| crystal | space group | case | theory | remark | computed VBM–CBM gap [eV] | experimental value |
|---|---|---|---|---|---|---|
| RuGa<sub>3</sub> | P4<sub>2</sub>/mnm, No. 136 | - | DFT-HSE06 | - | 0.8 | - |
| Na2CaSe2 | Ima2 | - | r2SCAN+rVV10 | - | 2.6 | - |
| Ir<sub>4</sub>Sn<sub>7</sub>Sb<sub>6</sub> | R-3, No. 148 | - | DFT-PBE | - | 0.0 | - |
| Ra<sub>2</sub>BiTaO<sub>6</sub> | Cm, No. 8 | - | DFT-HSE06 | - | 3.3 | - |
| matlockite-type strontium bromide fluoride | P4/nmm, No. 129 | - | PBE0 | - | 7.1 | - |
| barium aluminum oxide | P2<sub>1</sub>2<sub>1</sub>2<sub>1</sub>, No. 19 | - | DD-r2SCANH with spin-orbit coupling | - | 7.6 | BaAl2O4 (P63): band gap 5.8 eV (approximate) |
| Na<sub>2</sub>SbAsSe<sub>4</sub> | P1, No. 1 | - | DFT-r2SCAN | - | 1.2 | - |
| KLaTeS | R-3m, No. 166 | - | r2SCAN+rVV10 | - | 1.6 | - |
| Na2PdH6 | Fm-3m | start: HSE06 | GW (G₀W₀@HSE06) | - | 5.5 | - |
| CsMnF<sub>4</sub> | P-62m, No. 189 | - | r2SCAN+U | - | 1.5 | - |
| ErZnF5 | Immm | - | DFT-HSE06 | 4f levels left out | 6.6 | - |
| KAlBr4 | Pnna | - | r2SCAN+rVV10 | - | 4.8 | - |
| indium sesquiselenide | Cc, No. 9 | - | GW (G₀W₀@r2SCAN) | - | 1.8 | In2Se3 (α): band gap 1.2 eV |
| lithium metaarsenite | P2/c, No. 13 | - | DFT-HSE06 | - | 5.1 | - |
| Pd<sub>2</sub>PbSb | P-6m2, No. 187 | - | DFT-r2SCAN | - | 0.0 | - |
| titanium(IV) fluoride | I-4, No. 82 | - | DFT-r2SCAN | - | 4.7 | - |
| HgSbO<sub>3</sub> | P-31m, No. 162 | - | DFT-HSE06 | - | 1.9 | - |
| Mn<sub>2</sub>SnSb | Pmmn, No. 59 | - | DFT-r2SCAN | - | 0.0 | - |
| Lu5Nb3Ir6B4 | Pmmm | - | DFT-r2SCAN | - | 0.0 | - |
| Cu3TiCl6 | P31m | - | r2SCAN+U+rVV10 | - | 1.5 | - |
| Tl<sub>5</sub>Te<sub>2</sub>I | I4/mcm, No. 140 | - | r2SCAN+rVV10 | - | 0.6 | - |
| KLiSiF6 | P312 | - | DFT-r2SCAN | - | 8.4 | - |
| thallium metaniobate | Ima2, No. 46 | - | an optimally tuned hybrid with spin-orbit coupling | - | 1.8 | - |
| CoMn(SeO<sub>3</sub>)<sub>2</sub> | P2<sub>1</sub>/c, No. 14 | - | r2SCAN+U | - | 2.8 | - |
| Ge<sub>2</sub>SeS | Pmc2<sub>1</sub>, No. 26 | - | r2SCAN+rVV10 | - | 1.2 | Ge2SeS (alloy, Pnma): band gap 1.28 eV (optical absorption) |
| Er<sub>3</sub>Cu<sub>3</sub>Sb<sub>4</sub> | I-43d, No. 220 | - | DFT-HSE06 | 4f levels left out | 0.7 | - |
| LaCrO4F | Pnma, No. 62 | start: HSE06 | GW (G₀W₀@HSE06) | - | 5.3 | - |
| Rb2Li2SnO4 | P21/c | - | DFT-r2SCAN | - | 3.2 | - |
| CsGdSnS4 | P21 | - | r2SCAN+rVV10 | - | 2.7 | - |
| SrPtTl<sub>2</sub> | Cmcm, No. 63 | - | DFT-PBE | - | 0.0 | - |
| Hf4Nb2O13 | Ima2 | - | DFT-HSE06 | - | 3.6 | - |
| Ge<sub>4</sub>TeSe<sub>3</sub> | Pm, No. 6 | - | DFT-HSE06 | - | 0.3 | - |